monoclinic Sr4NpN4 [C2/m, No. 12] by r2SCAN+rVV10 → calculated minimum direct band gap 0.49 eV, calculated SOC-corrected band gap 0.19 eV
orthorhombic BaNiCl5 [Immm, No. 71] by HSE06 hybrid DFT → calculated minimum direct band gap 1.70 eV
tetragonal SrZrO3 [I4/mcm] by GW (G0W0 from r2SCAN) → calculated minimum direct band gap 5.91 eV, spectral weight of the quasiparticle peak at the VBM 0.76, Z factor at the conduction band edge 0.82, calculated SOC-corrected band gap 5.80 eV, calculated E_g^dir (with SOC) 5.88 eV
tetragonal PtSe [P4_2/mmc, No. 131] by GW (G0W0 from HSE06) → calculated minimum direct band gap 1.37 eV, spectral weight of the quasiparticle peak at the VBM 0.79, Z factor at the conduction band edge 0.78, calculated E_g^dir (with SOC) 1.30 eV
monoclinic copper(II) pyrovanadate [C2/m, No. 12] by r2SCAN+U → calculated minimum direct band gap 2.13 eV
Sn2IF3 [C2221] by HSE06 hybrid DFT → calculated minimum direct band gap 3.46 eV, calculated SOC-corrected band gap 3.17 eV, calculated E_g^dir (with SOC) 3.34 eV
monoclinic Tl2NbBr2Cl4 [C2/m, No. 12] by HSE06 hybrid DFT → calculated minimum direct band gap 1.60 eV
triclinic C10H13BrO4S [P-1, No. 2] by r2SCAN+rVV10 → calculated minimum direct band gap 3.92 eV
Eu2MgTcO6 [C2/m] by HSE06 hybrid DFT → calculated minimum direct band gap 0.53 eV
hexagonal W2MoTe2S4 [P-6m2, No. 187] by HSE06 hybrid DFT → calculated minimum direct band gap 0.68 eV, calculated SOC-corrected band gap 0.17 eV, calculated E_g^dir (with SOC) 0.50 eV
tetragonal K2Ce(PO4)2 [I4_1/amd, No. 141] by HSE06 hybrid DFT → calculated minimum direct band gap 3.16 eV, calculated SOC-corrected band gap 3.03 eV, calculated E_g^dir (with SOC) 3.03 eV [lab value: K2Ce(PO4)2 (P21/c): band gap = 2.46 eV (optical absorption)]
rhombohedral RbOsF6 [R-3m, No. 166] by HSE06 hybrid DFT → calculated minimum direct band gap 3.83 eV